How well do first-principles methods describe γ′-Ni3Ga?

Lattice constant a. Calculations give 3.539 Å with r²SCAN, 3.529 Å with PBEsol and 3.585 Å with PBE. Measurements give 3.582 Å (ordered Cu3Au type) and 3.585 Å (AuCu3 type).

C12. Calculations give 164.1 GPa with CHGNet 0.3.0 (machine-learned potential), 150.3 GPa with PBE, 172.6 GPa with r2SCAN+rVV10, 170 GPa with r²SCAN, 175.3 GPa with PBEsol, 140.5 GPa with MACE-MPA-0 (machine-learned potential) and 160.9 GPa with SevenNet-l3i5 (machine-learned potential). Experiment gives 123.2 GPa (rectangular parallelepiped resonance).

C11. Calculations give 271 GPa with r²SCAN, 267.2 GPa with PBEsol, 241 GPa with SevenNet-l3i5 (machine-learned potential), 218.9 GPa with MACE-MPA-0 (machine-learned potential), 200.3 GPa with CHGNet 0.3.0 (machine-learned potential), 236.2 GPa with PBE and 273.4 GPa with r2SCAN+rVV10. In the lab it is 191.1 GPa (rectangular parallelepiped resonance).

Band gap. Calculations give 0.00 eV with PBEsol, 0.00 eV with rSCAN, 0.00 eV with r²SCAN, 0.00 eV with SCAN, 0.00 eV with OFR2, 0.00 eV with mBEEF, 0.00 eV with LAK, 0.00 eV with PBE, 0.00 eV with revPBE, 0.00 eV with LDA, 0.00 eV with PBEsol+SOC, 0.00 eV with HSE06, 0.00 eV with PBEsol+DMFT and 0.00 eV with RPBE. Measurements give 0 eV (Cu3Au type, a metal, no gap).

C44. Calculations give 95.93 GPa with SevenNet-l3i5 (machine-learned potential), 134 GPa with r²SCAN, 136.3 GPa with r2SCAN+rVV10, 128.5 GPa with PBEsol, 112.6 GPa with PBE, 53.39 GPa with CHGNet 0.3.0 (machine-learned potential) and 110.2 GPa with MACE-MPA-0 (machine-learned potential). Measurements give 107.5 GPa (rectangular parallelepiped resonance).